Simulation summary

| compound | symmetry | system | experimental value | functional | remark | result |
|---|---|---|---|---|---|---|
| Zr3Fe2Au (101) | #123 | 5.9 Å film | - | r2SCAN meta-GGA | - | D(E) averaged from about 0.2 eV below to about 0.2 eV above E_F 0.844 states/eV per atom; spin polarization near E_F -7.41 % |
| Cu2ZnO4 | #160 | neutral oxygen monovacancy (site 1 of 4), 28-atom cell, from the pure elements | - | MACE-MPA-0 (machine-learned potential) | - | ΔE_f 0.64 eV |
| Cu2HgSnS4 | #121 | bismuth incorporated on the copper sublattice, 1 in 8 | undoped Cu2HgSnS4 (I-42m): optical gap 0.9 eV (at an unstated temperature) | HSE06 hybrid DFT | - | calculated largest eigenvalue gap in the neighborhood of the Fermi level 0.526 eV; calculated energy gap between occupied and unoccupied states 0.000 eV |
| La3Bi7 (100) | #65 | 9.7 Å film | - | DFT (PBEsol) | - | surface energy σ 0.56 J/m² |
| Ti5Fe4Rh (110) | #123 | 8.3 Å film | - | DFT (PBEsol) | doubtful | spin polarization near E_F -5.40 % |
| SrMg9Y2 | #166 | neutral antisite magnesium on the yttrium sublattice, 48-atom cell, from the pure elements | - | PET-OMAD-S (machine-learned potential) | - | ΔE_f 0.36 eV |
| La5Ir2O12 | #12 | ruthenium incorporated on the iridium sublattice, 1 in 4 | - | DFT (PBEsol) | - | D(E) averaged from about 0.4 eV below to about 0.4 eV above E_F 0.325 states/eV per atom; spin polarization near E_F 5.98 %; total spin moment m_s of the cell 0.389 μ_B; maximum spin magnetic moment on a single atom 0.701 μ_B |
| La3MnGaSe7 | P63 | P substituting for Se (site 2 of 3), 1 in 28 | - | DFT (PBEsol) | not the ground state | total spin moment m_s of the cell 19 μ_B; maximum spin magnetic moment on a single atom 4.160 μ_B |
| Ti2W2C3 | #160 | neutral antisite tungsten on the titanium sublattice (6-fold site), 28-atom cell, from the pure elements | - | rev-vdW-DF2 | doubtful: it includes the strain energy of another functional's geometry | ΔE_f 1.48 eV |
| TaCo3Al2 | #123 | - | - | DFT (PBEsol) | - | volume per atom 12.0 Å³/atom |
| Cu2CdSiSe4 | #31 | - | - | PBE0-1/3 | - | calculated largest eigenvalue gap in the neighborhood of the Fermi level 2.854 eV; calculated energy gap between occupied and unoccupied states 2.854 eV |
| TiAuZnGa | #47 | - | - | DFT (PBEsol) | - | D(E) averaged from about 0.4 eV below to about 0.4 eV above E_F 0.586 states/eV per atom |
| Zr5Ga3 | #193 | - | a = 8.075, c = 5.738 Å (D8_8) | r2SCAN meta-GGA | - | lattice parameter a 8.098 angstrom; lattice parameter c 5.748 angstrom |
| Co3Si | #139 | - | - | HSE06 hybrid DFT | - | D(E) averaged from about 0.2 eV below to about 0.2 eV above E_F 0.172 states/eV per atom; spin polarization near E_F 32.23 %; maximum spin magnetic moment on a single atom 2.046 μ_B |
| La2PoTe | P4/mmm | - | - | HSE06 hybrid DFT | - | volume per atom 34.9 Å³/atom |
| TaMo4S10 | #8 | neutral sulfur monovacancy (site 5 of 10), 30-atom cell | - | rev-vdW-DF2 | - | D(E) averaged from about 0.4 eV below to about 0.4 eV above E_F 0.249 states/eV per atom |